First-principles data

ordered HfS1.5Se0.5 (Pm, monoclinic) by HSE06+D3 → a 6.131 angstrom, lattice constant b 3.646 angstrom, c-axis length 6.312 angstrom, theoretical density 6.263 g cm⁻³, mean nearest-neighbor separation 2.551 angstrom, lattice parameter β (conventional cell) 90.12 degrees
H2MnP2O7 (C2/c, monoclinic), As_P, on 1 of 8 sublattice sites by r2SCAN meta-GGA → a 7.135 angstrom, lattice constant b 7.905 angstrom, c-axis length 9.445 angstrom, average distance from the impurity site to the 4 nearest atoms 1.694 angstrom, atomic volume change ΔΩ/Ω_0 1.398 %
Bi2O2Te (I4/mmm) by r2SCAN meta-GGA → a 3.989 angstrom, c-axis length 12.79 angstrom [expt.: a = 3.98, c = 12.7 Å (tetragonal layered)]
CSiO4 (P21), Ga substituting for C, 1 in 4 by r2SCAN meta-GGA → a 4.605 angstrom, lattice constant b 4.682 angstrom, c-axis length 6.310 angstrom, average distance from the impurity site to the 4 nearest atoms 1.839 angstrom, atomic volume change ΔΩ/Ω_0 15.14 %
MgAuZn2 (I-4m2, tetragonal) by r2SCAN meta-GGA → a 4.068 angstrom, c-axis length 7.676 angstrom, theoretical density 9.204 g cm⁻³, mean nearest-neighbor separation 2.796 angstrom, minimum nearest-neighbour distance 2.796 angstrom
delta-chromium, Ti_Cr (14-fold site), on 1 of 32 sublattice sites by r2SCAN meta-GGA → a 4.526 angstrom, average distance from the impurity site to the 14 nearest atoms 2.661 angstrom, atomic volume change ΔΩ/Ω_0 1.135 %
SrMnSn (P4/nmm, tetragonal) by r2SCAN meta-GGA → a 4.677 angstrom, c-axis length 7.697 angstrom [expt.: a = 4.65, c = 7.74 Å (diffraction)]
MgVO3 (Cmcm, orthorhombic), Ru_V, on 1 of 6 sublattice sites by r2SCAN meta-GGA → a 5.302 angstrom, lattice constant b 10.04 angstrom, c-axis length 5.283 angstrom, ⟨d_NN⟩ at the dopant site 1.775 angstrom, atomic volume change ΔΩ/Ω_0 1.439 %